chalcopyrite silver gallium selenide | r2SCAN meta-GGA | high-frequency dielectric constant ε∞ (r2SCAN): 7.76 [experimental value: electronic permittivity = 6.8 (chalcopyrite)]
CuAlGeTe₄ (space group I4̄, no. 82) | r2SCAN meta-GGA | high-frequency dielectric constant ε∞ (r2SCAN): 11.78
barium aluminate (space group P6₃22, no. 182) | r2SCAN meta-GGA | high-frequency dielectric constant ε∞ (r2SCAN): 2.86
Ag2ZnSiSe4 (space group I-4) | r2SCAN meta-GGA | high-frequency dielectric constant ε∞ (r2SCAN): 7.04
beta-indium monoselenide (space group P6₃/mmc, no. 194) | r2SCAN meta-GGA | high-frequency dielectric constant ε∞ (r2SCAN): 7.08 [experimental value: electronic permittivity = 6.7 (β, in the basal plane, 298 K, Lorentz oscillator reflectance fit)]
Sr2CaTi3O9 (space group P4/mmm) | r2SCAN meta-GGA | high-frequency dielectric constant ε∞ (r2SCAN): 5.62
CdSiAsP (space group Cc) | r2SCAN meta-GGA | high-frequency dielectric constant ε∞ (r2SCAN): 10.44
Ca₃Si₄P₆ (space group P2₁/m, no. 11) | r2SCAN meta-GGA | high-frequency dielectric constant ε∞ (r2SCAN): 9.19
NaSCN (space group Pnma) | r2SCAN meta-GGA | high-frequency dielectric constant ε∞ (r2SCAN): 2.66
BiInS₃ (space group P2₁/m, no. 11) | r2SCAN meta-GGA | high-frequency dielectric constant ε∞ (r2SCAN): 8.98
cadmium diphosphide (space group Pna2₁, no. 33) | r2SCAN meta-GGA | high-frequency dielectric constant ε∞ (r2SCAN): 8.75 [experimental value: CdP2 (tetragonal): electronic permittivity = 7.7 (single crystal, along c, 300 K, infrared reflectivity oscillator fit)]
aluminum monosulfide (space group R3m, no. 160) | r2SCAN meta-GGA | high-frequency dielectric constant ε∞ (r2SCAN): 5.37
monoclinic zinc diarsenide | r2SCAN meta-GGA | high-frequency dielectric constant ε∞ (r2SCAN): 11.38
LiTaO₂ (space group R3m, no. 160) | r2SCAN meta-GGA | high-frequency dielectric constant ε∞ (r2SCAN): 7.31
chalcopyrite magnesium silicon phosphide | r2SCAN meta-GGA | high-frequency dielectric constant ε∞ (r2SCAN): 7.71 [experimental value: electronic permittivity = 7.622 (single crystal, along c, ellipsometry)]